{"compound": "In1 N3 Sc1 Y1", "space_group": "Imm2, orthorhombic", "method": "HSEsol", "calculated band gap [eV]": 2.21}
{"compound": "Ag1 Ru1", "space_group": "P-6m2, hexagonal", "system": "(11-20) surface, slab thickness = 4.0 Å", "method": "GGA-PBEsol", "calculated band gap [eV]": 0.00}
{"compound": "B2 Hf1 Ta1", "space_group": "P4/mmm, tetragonal", "method": "r²SCAN", "calculated band gap [eV]": 0.00}
{"compound": "InS", "space_group": "R3m", "system": "sheet, 2 layers", "method": "HSE06@PBE", "calculated band gap [eV]": 2.06, "lab value": "bulk InS (β, orthorhombic, Pnnm): band gap = 2.07 eV (indirect)"}
{"compound": "ordered Mo0.25W0.75S2", "space_group": "R3m, rhombohedral", "system": "freestanding sheet, 2 ML", "method": "PBE0@PBE", "calculated band gap [eV]": 2.53, "lab value": "Mo0.25W0.75S2 (R3m): band gap = 2.27 eV (nanostructure, 1 layer, 295 K, scanning tunnelling spectroscopy)"}
{"compound": "Ge1 O2", "system": "film with its surfaces parallel to the (101) planes, thickness: approx. 7 Å", "method": "HSE06", "calculated band gap [eV]": 4.11}
{"compound": "Al2 Ga1 O6 Y1", "space_group": "R32, rhombohedral", "method": "HSE06@PBE", "calculated band gap [eV]": 4.40}
{"compound": "rock-salt TlBr", "system": "(001) surface, slab thickness = 6.8 Å", "method": "PBE0@PBE", "calculated band gap [eV]": 4.60, "lab value": "bulk TlBr (CsCl type, Pm-3m): band gap = 2.68 eV"}